Simulation summary

Q: What does PET-OMat-S (machine-learned potential) give for ordered Sc₀.₇₅Al₀.₂₅N [Imm2, no. 44]?
A: The volume per atom is 12.8 Å3/atom.

Q: What does PET-MAD-S 1.6 (machine-learned potential) give for ordered AlSb₀.₇₅As₀.₂₅ [P3m1, no. 156]?
A: The volume per atom is 27.9 Å3/atom.

Q: What does DFT-r2SCAN give for Pb₂SnZrO₆ [P4/mmm, no. 123]?
A: The volume per atom is 14.0 Å3/atom.

Q: What does DFT-r2SCAN give for CaCdGeSe₃ [P6̄, no. 174]?
A: The volume per atom is 26.5 Å3/atom.

Task: estimate the vdW-DF-cx result for HfSnS₄ [P3̄m1, no. 164] (biaxial ε∥ = -1.2%, (0001) plane).
Answer: volume per atom 21.8 Å3/atom

Task: estimate the DFT-r2SCAN result for Ca₆SnBiN₂ [Fm3̄m, no. 225].
Answer: volume per atom 23.3 Å3/atom

Q: What does PET-OMAD-S (machine-learned potential) give for α-Ga₂O₃ (biaxial ε∥ = -0.5%, (0001) plane)?
A: The volume per atom is 9.7 Å3/atom.
Experiment gives unstrained Ga2O3 (C2/m) a volume of 10.44 Å³/atom (273 K, diffraction).

Q: What does SevenNet-l3i5 (machine-learned potential) give for Pb4S3Se [Fmmm]?
A: The volume per atom is 27.8 Å3/atom.

Q: What does DFT-PBE give for TiCu [P4/nmm, no. 129] (biaxial ε∥ = -1.5%, (001) plane)?
A: The volume per atom is 14.3 Å3/atom.
Experimentally, unstrained TiCu (P4/nmm) has a volume of 14.22 Å³/atom (diffraction).

Task: estimate the rVV10 result for MgSnO₂ [P4/nmm, no. 129].
Answer: volume per atom 17.7 Å3/atom

Task: estimate the PET-OMat-S (machine-learned potential) result for PdNi₃Si₄ [Pm, no. 6] (biaxial ε∥ = -0.75%, (001) plane).
Answer: volume per atom 12.8 Å3/atom

Q: What does DFT-PBEsol give for HfTaNb₂N₄ [P2/m, no. 10] (P = 7.5 GPa)?
A: The volume per atom is 10.5 Å3/atom.

Q: What does DFT-r2SCAN give for Cd₂Ge₂N₃Cl₃ [R3, no. 146]?
A: The volume per atom is 16.7 Å3/atom.

Task: estimate the vdW-DF2 result for cuprostibite (Cu₂Sb) ([110] axis strained uniaxially by -1%).
Answer: volume per atom 19.0 Å3/atom
Measurements on unstrained Cu2Sb (P4/nmm) find a volume of 16.28 Å³/atom (diffraction).

Q: What does DFT-PBEsol give for ordered InGa₀.₅Al₀.₅S₃ [P6̄m2, no. 187]?
A: The volume per atom is 20.6 Å3/atom.

Q: What does PBE+D3(BJ) give for SnPtSSe₃ [Pm, no. 6]?
A: The volume per atom is 21.8 Å3/atom.

Task: estimate the rigid-ion Morse (force field) result for ilmenite-type MnSnO3 [R-3].
Answer: volume per atom 12.2 Å3/atom
Experiment gives it a volume of 12.02 Å³/atom (diffraction).

Task: estimate the EAM (force field) result for NiAl₆ [R3̄m, no. 166] (biaxial ε∥ = -2.4%, (0001) plane).
Answer: volume per atom 14.8 Å3/atom

Task: estimate the GFN1-xTB (tight binding) result for ordered Si₀.₅Sn₀.₅ [P3m1, no. 156] (biaxial ε∥ = +1.5%, (0001) plane).
Answer: volume per atom 27.5 Å3/atom

Task: estimate the PET-OMat-S+D3(BJ) (machine-learned potential) result for 24R-SiC [R3m, no. 160] (P = 4 GPa).
Answer: volume per atom 10.1 Å3/atom
Experiment gives SiC (24-layer polytype, R3m) at ambient pressure a volume of 10.37 Å³/atom (diffraction).

Task: estimate the DFT (LDA) result for Ti₂MnCo [P4/mmm, no. 123].
Answer: volume per atom 12.2 Å3/atom

Task: estimate the PET-OMat-S+D3(BJ) (machine-learned potential) result for GeTiO₄ [Pmn2₁, no. 31].
Answer: volume per atom 10.1 Å3/atom

Q: What does PBE+D3(BJ) give for Mo2S3Se [P-3m1] (+1% biaxial strain in the (0001) plane)?
A: The volume per atom is 18.2 Å3/atom.

Q: What does DFT-PBEsol give for SrEuTi₂O₆ [Fm3̄m, no. 225]?
A: The volume per atom is 11.7 Å3/atom.

Q: What does DFT-PBEsol give for RuCuAl2 [Cmmm] (-1% biaxial strain in the (100) plane)?
A: The volume per atom is 13.0 Å3/atom.

Task: estimate the LAK result for ordered Sc₀.₅In₀.₅N [P4/mmm, no. 123].
Answer: volume per atom 12.4 Å3/atom

Task: estimate the DFT-PBE result for MnFePtNi [Pmm2, no. 25] (biaxial ε∥ = -1%, (001) plane).
Answer: volume per atom 13.1 Å3/atom

Q: What does Buckingham (force field) give for rutile TiO₂ ([100] axis strained uniaxially by -2%)?
A: The volume per atom is 10.1 Å3/atom.
Experiment gives unstrained TiO2 (P42/mnm) a volume of 10.40 Å³/atom (diffraction).

Task: estimate the DFT-PBE result for alpha-quartz GeO₂.
Answer: volume per atom 14.4 Å3/atom
Experimentally, GeO2 (P3121) has a volume of 13.54 Å³/atom (298 K, diffraction).

Q: What does DFT-PBE give for Ba2TiSnO6 [Pmm2] (-1.5% biaxial strain in the (001) plane)?
A: The volume per atom is 13.7 Å3/atom.

Q: What does PBE+D3 give for MgSn₃ [P6₃/mmc, no. 194]?
A: The volume per atom is 26.0 Å3/atom.

Task: estimate the DFT-PBEsol result for L12 NbRu₃ [Pm3̄m, no. 221].
Answer: volume per atom 14.3 Å3/atom